Simulation summary

formula & system & theory & calculated band gap [eV] & measured \\
\hline
WZ indium monophosphide & -3% biaxial strain in the (10-10) plane & HSE06 & 1.58 & InP (P63mc): band gap = 1.42 eV (nanostructure, 300 K, photoluminescence) \\